Calculated properties

crystal  space group  functional  remark  formation enthalpy [eV per atom]  lab value
NbNi3  Pmmn  DFT-LDA  doubtful: it includes the strain energy of another functional's geometry  -0.32  formation enthalpy = -130 kJ/mol (give or take 0.049, by calorimetry)
NbVAs2Te2  C2/c  MS-PBEl  doubtful: it includes the strain energy of another functional's geometry  -0.43  -
Zr3NbTa2Au4  Amm2  GGA-PBEsol  -  -0.33  -
YNi4Sn6  I-42m  MACE-MPA-0 (machine-learned potential)  -  -0.31  -
Y2VRh3  R-3m  optPBE-vdW  -  -0.73  -
rubidium calcium chloride  P4/mbm  PET-MAD-S 1.6 (machine-learned potential)  -  -2.59  -
Lu2ZrTiO7  Imma  GGA-PBEsol  -  -3.41  -
Sc4CTeS  Imma  GGA-PBEsol  -  -0.98  -
Zn6InGa8  R-3  r²SCAN  doubtful: it includes the strain energy of another functional's geometry  0.09  -
Hg2Zn2S3Te  P3m1  GGA-PBEsol  -  -0.37  -
Y2GeCl2  R-3m  r²SCAN+D3(BJ)  -  -1.97  -
W4Ir5Zn  P4/mmm  MACE-MPA-0 (machine-learned potential)  -  -0.30  -